Simulation summary

Q: What does WC give for CaCu3B2 (P6/mmm)?
A: The theoretical energy gap is 0.0 eV.

Q: What does HSE06 give for tetragonal Ru2IrNi2Al5 (P4mm) (-1.5% axial strain in the [100] direction)?
A: The theoretical energy gap is 0.0 eV.

Task: estimate the r²SCAN result for trigonal CrTiWN3 (P3m1).
Answer: theoretical energy gap 0.0 eV

Task: estimate the HISS result for trigonal Hf6N2O (P-31m) (under an applied pressure of 5 GPa).
Answer: theoretical energy gap 0.0 eV

Q: What does LDA give for orthorhombic K2CaH3F (Immm) ((001) in-plane biaxial strain of +1%, no out-of-plane cell relaxation)?
A: The theoretical energy gap is 2.9 eV.

Q: What does TPSS give for trigonal MoSn3S7Se (P3m1)?
A: The theoretical energy gap is 0.0 eV.

Task: estimate the GGA-PBEsol result for trigonal ordered In0.5Ga0.5N (P3m1) (-1% axial strain in the [0001] direction).
Answer: theoretical energy gap 0.4 eV
In experiments on In0.5Ga0.5N (alloy, wurtzite, P63mc), the band gap is 1.75 eV (film, 295 K, optical absorption).

Q: What does HSE06 give for MoSi2-type Au2Al (I4/mmm) (biaxially strained by +0.5% in the (001) plane)?
A: The theoretical energy gap is 0.0 eV.
Measurements on unstrained Au2Al (phase not stated) find a band gap of 0 eV (metallic, no gap).